When SiC (F-43m) is measured, the hole mass is 0.45 m_e (3C), the shear modulus is 192 GPa (zinc blende (3C, beta), quoted earlier experiment), the Young's modulus is 420 GPa (β), the C11 is 390 GPa (cubic) and the C12 is 142 GPa (zinc blende (3C, beta), quoted earlier experiment). PBEsol gives 3C-SiC (F-43m) a reciprocal of the direction-averaged inverse hole effective mass of 0.491 m0, a Voigt–Reuss–Hill shear modulus of 187.1 GPa, an E_VRH of 437.8 GPa, a C11 of 389.1 GPa and a C12 of 137.0 GPa. HSEsol gives hexagonal strontium copper nitride SrCuN (P63/mmc) a theoretical band gap Eg of 0.60 eV. PBE+D3(BJ) predicts that WMoSe2Te2 (Imm2) (+2% uniaxial strain along [001]) has a volume of 22.4 Å3/atom. PET-OMat-S (machine-learned potential) gives monoclinic TaNbMo2 intermetallic (C2/m) a lowest optical-branch frequency at the BZ center (negative for an imaginary mode) of 139.9 cm⁻¹. MACE-MPA-0 (machine-learned potential) gives trigonal nickel cobalt indium antimonide Ni2CoInSb (P3m1) a volume of 15.7 Å3/atom. PBE predicts that cubic tantalum germanide TaGe (F-43m) has a crystal density of 8.374 g/cm³, a mean nearest-neighbour distance of 2.537 angstrom, a cell parameter a of 5.859 angstrom and a mean Ta-site bond distance (CN = 4) of 2.537 angstrom. PBEsol predicts that orthorhombic tantalum titanium silicide TaTiSi2 (Cmmm) (under biaxial strain of -3% in the (001) plane) has a cell parameter a of 3.432 angstrom, a lattice parameter b of 4.358 angstrom, a lattice parameter c of 7.732 angstrom, a crystal density of 8.183 g/cm³, a mean nearest-neighbour distance of 2.566 angstrom and a minimum first-shell distance around Ti of 2.548 angstrom. r2SCAN gives monoclinic HfZr2SiO8 (Pm) a crystal density of 6.231 g/cm³, a mean nearest-neighbour distance of 1.953 angstrom, a cell parameter a of 4.662 angstrom, a lattice parameter b of 3.140 angstrom, a lattice parameter c of 9.417 angstrom and a conventional-cell β of 91.52 deg. PBEsol predicts that monoclinic titanium tungsten silicide Ti3WSi4 (Pm) has a D(E) averaged from about 0.2 eV below to about 0.2 eV above EF of 0.556 states/eV per atom. PBE gives a freestanding sheet of Sb4S3Se3 an electron affinity (EA) of 5.08 eV. PET-OMAD-S (machine-learned potential) predicts that triclinic TiGeSi2N4O2 (P1) (-1% axial strain in the [010] direction) has a ΔE vs. the undeformed cell of 0.633 meV per atom and an applied uniaxial stress (σ > 0 for tension) of -1.482 GPa. PBE predicts that cubic hafnium niobium sulfide Hf3NbS8 (Pm-3m) (at 4.5 gigapascals) has a volume of 19.0 Å3/atom.